Computed values

L12 La3In; r²SCAN; atomic volume: 32.8 Å3/atom [measured: volume 32.88 Å³/atom (diffraction)]
Y2Zn5Si in No. 11; r2SCAN+rVV10; atomic volume: 18.1 Å3/atom
YPdGa5 in No. 123; r²SCAN; atomic volume: 18.4 Å3/atom
NiIn18Mo2O36 in No. 1; r2SCANh; atomic volume: 12.1 Å3/atom
Pb2MgO5 in No. 63; r²SCAN; atomic volume: 14.6 Å3/atom
BaHCl3 in No. 11; r2SCAN+rVV10; atomic volume: 27.2 Å3/atom
ZnBiSb in No. 12; r2SCAN+rVV10; atomic volume: 29.5 Å3/atom
Zr4Zn2O in No. 12; r²SCAN; atomic volume: 17.5 Å3/atom
SrLa2Cu6 in No. 191; LDA; atomic volume: 19.4 Å3/atom
ZnFeB4C16N16 in No. 164; r2SCAN+rVV10; atomic volume: 14.4 Å3/atom
PbY3N2 in No. 194; r²SCAN; atomic volume: 18.9 Å3/atom
Ce3TlO in Pm-3m; r2SCAN+rVV10; atomic volume: 24.1 Å3/atom
Ba3(BO3)P in No. 194; r²SCAN; atomic volume: 22.4 Å3/atom [measured: volume 22.13 Å³/atom (diffraction)]
Ca5Ir3O12 in No. 189; r²SCAN; atomic volume: 12.2 Å3/atom
SrNiGe in No. 62; r²SCAN; atomic volume: 22.5 Å3/atom [measured: volume 22.71 Å³/atom (293 K, diffraction)]
La2PbTe in No. 166; r2SCAN+rVV10; atomic volume: 35.3 Å3/atom